DFT results

1. β-InSe: PBE0@PBE calculated direct band gap 1.651 eV [experimental value: band gap = 1.34 eV (single crystal, 17 K, optical absorption edge)]